- Na7Co2O6 in C2/c, no. 15: BEEF-vdW volume 14.8 Å³/atom; vs expt.: volume 14.47 Å³/atom (diffraction)
- Ru2TiSi in Fm-3m: HSE06+D3 theoretical least direct gap 1.34 eV
- ZnSO4·7H2O in P2_12_12_1, no. 19: SCAN theoretical least direct gap 5.51 eV
- orthorhombic perovskite NaMnF3: vdW-DF-cx theoretical band gap 2.42 eV